Calculated properties

[PBEsol] GaAlP2 [Pmc21]: volume = 20.3 Å³/atom
[r²SCAN] AgTiCo6C2 [P4/mmm] (remark: doubtful): volume = 10.9 Å³/atom
[PBE] 3R-LiTiS2: volume = 16.0 Å³/atom; vs lab value: LiTiS2 (P-3m1): volume = 16.03 Å³/atom (diffraction)
[PBE] Mg3SiO5 [R3m]: volume = 11.2 Å³/atom
[PBEsol] zinc-blende GaN [F-43m], +2% biaxial strain in the (110) plane: volume = 11.7 Å³/atom; vs lab value: unstrained GaN (P63mc): volume = 11.52 Å³/atom (diffraction)
[LDA] HgSnAsBi [R3m]: volume = 32.3 Å³/atom
[PET-OMAD-S (machine-learned potential)] Cd3SeTe2 [C2]: volume = 28.5 Å³/atom
[rigid-ion Morse (force field)] SnSi2O6 [C222]: volume = 16.8 Å³/atom
[r²SCAN] Pu2C3-type Y2C3, -1.5% [111] uniaxial strain: volume = 14.0 Å³/atom
[SevenNet-l3i5 (machine-learned potential)] ordered CdS0.5Te0.5 [P4/mmm]: volume = 25.0 Å³/atom
[PET-OMAD-S (machine-learned potential)] high quartz (SiO2): volume = 13.9 Å³/atom; vs lab value: volume = 13.23 Å³/atom (diffraction)
[PBE+D3(BJ)] CuBr2 [C2/m], +1.6% biaxial strain parallel to (001): volume = 24.9 Å³/atom; vs lab value: unstrained CuBr2 (C2/m): volume = 25.58 Å³/atom (293 K, diffraction)